Simulation summary

Nb3B2 (No. 127) (no spin) was studied in r2SCAN, where its volume equals 13 Å³ per atom.
Hg3Bi4Sb2 (P-1) was studied in HSE06 with spin-orbit coupling, where its decrease in the HSE06 bandgap on including SOC equals 0.00 eV.
Within BEEF-vdW, on RPBE's structures, Heusler Co2TiSn(110) (No. 225) is found to have a H adsorption energy (BEEF-vdW) of -0.68 eV, a N adsorption energy (BEEF-vdW) of -1.42 eV and a BEEF-vdW adsorption energy difference (H minus N) of 0.74 eV.
LiNiVO4(100) (No. 91) (on: anion) was studied in r2SCAN+U, where its H adsorption energy at an anion site equals -0.36 eV.
ZnAlAsS (No. 31) was studied in HSE06, where its calculated bandgap equals 2.6 eV.
When Ti2O3 (R-3c) is measured, the cohesive energy is 6.666 eV per atom. When Ti2O3 (corundum type, R-3c) is measured, the density is 4486 kg/m³. Th2S3-type Ti2O3 (Pnma) was studied in r2SCAN, where its theoretical density equals 5.31 g/cm3, its decomposition energy (negative if stable) equals -19 meV/atom and its cohesive energy equals 6.73 eV/atom.
Within r2SCAN+rVV10, Sc4N(24-1) (No. 15) is found to have an electron work function of 3.1 eV.
Within r2SCAN, a dilute solid solution of tin in ScTi2N3 (No. 71) is found to have an E_sol(Sn) of 3.39 eV, a solution energy of Sn at the solubility limit of 3.39 eV and a change in crystal volume on incorporating a single tin impurity of 6.8 Å^3.
Within r2SCAN, CaMgCu4(331) (No. 216) is found to have a surface energy γ of 1.2 J/m2.
InSbS3 (Pnma) was studied in r2SCAN+rVV10, where its theoretical density equals 4.67 g/cm3, its decomposition energy (negative if stable) equals -11 meV/atom and its cohesive energy equals 3.49 eV/atom.
Within HSE06, PbGaO(BO3) (No. 62) is found to have a HSE06 Fermi surface complexity factor for electrons of 4.9, a me* (HSE06, lightest direction) of 0.53 m_0, a HSE06 conduction-band effective mass in the heavy-mass direction of 2.20 m_0, a smallest HSE06-calculated vertical energy difference between the electron band and the next band near the CB edge of 0.25 eV, an assured n-type complexity factor calculated with the HSE06 hybrid functional of 4.9 and an assured conduction-band density of states effective mass at the HSE06 level of 3.00 m_0.
In experiments on B2O3 (Cmc21), the bulk modulus is 169 GPa (powder, synchrotron X-ray diffraction in a diamond anvil cell). Within r2SCAN, β-B2O3 (No. 36) is found to have a bulk modulus B0 of 174 GPa.